Computed values

With r²SCAN, we obtain for Ca3RuInP4 [Cc] an average volume per atom of 23 Å³ per atom.

Calculations on Ni8Sn [I4/mmm] with PBEsol yield a net spin moment of 0.3 μB/atom.

Calculations on the (023) face of pseudobrookite-type Ga2TiO5 with r²SCAN yield an E_surf of 1.0 J m⁻².

With r²SCAN, we obtain for ReMnGe2 [Pmn21] a density of 10.37 g cm⁻³, an E_hull (compound itself excluded from the hull) of 59 meV per atom, an E_coh per atom of 4.65 eV per atom and a DOS(E_F) of 0.14 per eV per atom.

With r2SCAN+rVV10, we obtain for RuCd3Sn [R-3m] an average volume per atom of 24 Å³ per atom.

With r²SCAN, we obtain for Lu2Zn2O5 [C2/c] a density of 7.80 g cm⁻³, an E_hull (compound itself excluded from the hull) of 131 meV per atom and an E_coh per atom of 5.61 eV per atom.

Calculations on BaTe [Cmcm] with r²SCAN yield a net spin moment of 0.0 μB/atom.

With r2SCAN+rVV10, we obtain for Ga3SbAs2 [C2221] a formation energy from the elements of -0.3 eV per atom.

In the lab, Fe2As (P4/nmm) shows a band gap of 0 eV (metallic, no gap). With r2SCAN+rVV10, we obtain for Fe2As [P4/nmm] a calculated electronic band gap of 0.0 eV.

With r²SCAN, we obtain for Y4ZrSi [P4mm] an average volume per atom of 28 Å³ per atom.

Calculations on Ni2Sb2Se5 [Cm] with r2SCAN+rVV10 yield a formation energy from the elements of -0.3 eV per atom.

Measurements on B6O (R-3m) find a volume of 7.34 Å³/atom (diffraction). Calculations on β-B6O with r²SCAN yield an average volume per atom of 7 Å³ per atom.

With r2SCAN+rVV10, we obtain for CrSBr [P-3m1] an average volume per atom of 21 Å³ per atom.

Calculations on the (10-17) face of Ti4Mo2Fe7 [R-3m] with r²SCAN yield an E_surf of 2.8 J m⁻².

With SCAN, we obtain for K4CaRhNb4O15 [P4/m] an average volume per atom of 12 Å³ per atom.

Calculations on Nd2V3O10 [I4/mmm] with r²SCAN yield an average volume per atom of 12 Å³ per atom.

With r²SCAN, we obtain for NiFe2B2N2Se2S [Pc] a density of 4.01 g cm⁻³, an E_hull (compound itself excluded from the hull) of 55 meV per atom, an E_coh per atom of 5.16 eV per atom and a DOS(E_F) of 0.18 per eV per atom.

With G0W0@r2SCAN, we obtain for Hg2CdF6 [Cmce] a G0W0-corrected r2SCAN minimum direct band gap of 4.36 eV and a r2SCAN-based G0W0 direct–fundamental gap difference of 0.10 eV.

Calculations on Y2NbS5 [P1] with r2SCAN+rVV10 yield a site magnetic moment (max.) of 1.17 Bohr magnetons, an absolute DOS spin polarization at E_F of 0.00 % and an energy change from FM to the most stable non-FM ordering of -8 meV per magnetic atom.

With r2SCAN+rVV10, we obtain for FrMoO3F [P4bm] a net spin moment of 0.0 μB/atom.

Calculations on MoNi3As3 [P63mc] with r2SCAN+rVV10 yield an average volume per atom of 14 Å³ per atom.

With r2SCAN+rVV10, we obtain for Mn2GeSe5 [P21/m] a net spin moment of 0.8 μB/atom.

Calculations on ScRe2Os2B3C2 [P63/mmc] with r²SCAN yield a density of 13.49 g cm⁻³, an E_hull (compound itself excluded from the hull) of 80 meV per atom, an E_coh per atom of 7.18 eV per atom and a DOS(E_F) of 0.22 per eV per atom.

With r²SCAN, we obtain for FeGa3N4 [P3m1] a density of 5.86 g cm⁻³, an E_hull (compound itself excluded from the hull) of 34 meV per atom and an E_coh per atom of 4.54 eV per atom.

Calculations on Mn2Al5 [P63/mmc] with r²SCAN yield an average volume per atom of 15 Å³ per atom.

Calculations on Mn7C [C2/m] with r²SCAN yield a net spin moment of 0.4 μB/atom.

With r2SCAN+rVV10, we obtain for HfTe2Se3 [Cmcm] a formation energy from the elements of -0.7 eV per atom.

With PBEsol, we obtain for the (21-30) face of TiVGa [P63/mmc] an E_surf of 2.3 J m⁻².

Calculations on the (001) face of InMo3F12 [P21/c] with r²SCAN yield an E_surf of 1.1 J m⁻².

Calculations on Fe32AsSe8S23 [Cm] with r²SCAN yield a formation energy from the elements of -0.5 eV per atom.

Experiment gives AgGaTe2 (I-42d) a density of 6.05 g/cm³ (chalcopyrite, X-ray) and a cohesive energy of 2.81 eV per atom (heat of atomization). With r²SCAN, we obtain for chalcopyrite AgGaTe2 a density of 5.85 g cm⁻³, an E_hull (compound itself excluded from the hull) of -40 meV per atom and an E_coh per atom of 2.90 eV per atom.

Calculations on TiFe2Ir3 [P-3m1] with r²SCAN yield a formation energy from the elements of -0.4 eV per atom.